{"compound": "Ba4Al6O12(O2)", "space_group": "No. 121", "method": "DFT-r2SCAN", "magnetization M [μB/atom]": 0.00}
{"compound": "MgSO4", "space_group": "C2/m", "method": "r2SCAN+rVV10", "mean atomic volume [A^3/atom]": 10.9, "experiment": "MgSO4 (Pnma): volume = 11.39 Å³/atom (300 K, diffraction)"}
{"compound": "La6Ge6V5S22", "space_group": "P-1", "method": "r2SCAN+rVV10", "shear modulus G [GPa]": 27, "E-modulus [GPa]": 70}
{"compound": "CaNdNiTaO6", "space_group": "Pc", "method": "HSE06, on the structure from r2SCAN+U", "electronic contribution to the dielectric constant": 4.29}